{"formula": "ZrMo₂ Laves phase", "xc": "DFT (PBEsol)", "resistivity ρ at 300 K [μΩ·cm]": 12.8}
{"formula": "trigonal AgCuAl", "sg": "P3m1", "xc": "DFT (PBEsol)", "C13 [GPa]": 79.43, "C33 [GPa]": 218.7, "C44 [GPa]": 36.51, "orientationally averaged unscreened plasma frequency [eV]": 7.624, "bare in-plane plasma frequency ω_p,ab [eV]": 7.357, "bare c-axis plasma frequency ω_p,c [eV]": 8.131}
{"formula": "cubic Au₄BiPb", "sg": "F4̄3m", "xc": "rSCAN", "calculated E_g [eV]": 0.00}
{"formula": "zinc-blende CdSe", "sg": "F-43m", "case": "-1% biaxial strain in the (001) plane", "xc": "RPBE", "volume [Å³/atom]": 30.9, "measured": "unstrained CdSe (P63mc): volume = 28.05 Å³/atom (diffraction)"}
{"formula": "GaB2N2P", "sg": "I-4m2", "xc": "DFT (PBEsol)", "C13 [GPa]": 135.2, "C33 [GPa]": 415.1, "C44 [GPa]": 195.9, "Poisson's ratio (Hill)": 0.194, "Vickers hardness (empirical model) [GPa]": 24.74, "polycrystalline longitudinal sound velocity [km/s]": 9.956}
{"formula": "orthorhombic ordered Nb₀.₅Ta₀.₅Mo", "sg": "Cmmm", "xc": "DFT (PBEsol)", "mean density of states in a window of roughly ±0.2 eV centred on E_F [states/eV per atom]": 0.644, "VRH shear modulus G [GPa]": 80.79, "isotropic Young's modulus in the Voigt–Reuss–Hill (VRH) scheme [GPa]": 217.6, "orientationally averaged unscreened plasma frequency [eV]": 7.727, "directionally averaged resistivity–mean free path product [10⁻¹⁶ Ω m²]": 6.928, "Poisson's ratio (Hill)": 0.347}
{"formula": "LiPt2", "sg": "Fd-3m", "xc": "DFT (PBE)", "calculated E_g [eV]": 0.00}
{"formula": "half-Heusler MgCuSn", "xc": "DFT (PBEsol)", "C44 [GPa]": 39.77, "Poisson's ratio (Hill)": 0.272, "polycrystalline longitudinal sound velocity [km/s]": 4.592, "speed of sound (shear waves, polycrystal) [km/s]": 2.571, "Debye temperature from elastic constants [K]": 316.9}